First-principles data

rVV10 gives SiHF3 (trifluorosilane) (Cmc2_1, No. 36) (1.5 GPa) a volume of 12.4 Å³ per atom.
LDA gives Mg5S4Te (I-4m2, No. 119) a volume of 23.7 Å³ per atom.
SevenNet-0 (machine-learned potential) predicts that Li2SrO2 (P-3m1) has a volume of 12.3 Å³ per atom.
r2SCAN gives Ba2GeSe4 (Ama2, No. 40) ((001)-plane biaxial strain: -1.6%) a volume of 32.3 Å³ per atom. Measurements on unstrained Ba2GeSe4 (P21/m) find a volume of 30.72 Å³/atom (diffraction).
PET-MAD-S 1.6 (machine-learned potential) gives Ca2AlSi (Amm2, No. 38) a volume of 26.0 Å³ per atom.
HSE06 predicts that MgSnF6 (magnesium hexafluorostannate) (Fm-3m, No. 225) has a volume of 15.4 Å³ per atom.
MS-B86bl predicts that ZrO2 (P42/nmc) has a volume of 11.6 Å³ per atom. In experiments on it, the volume is 11.16 Å³/atom (diffraction).
Stillinger-Weber (force field) gives Cd5ZnSe6 (P3m1) a volume of 26.8 Å³ per atom.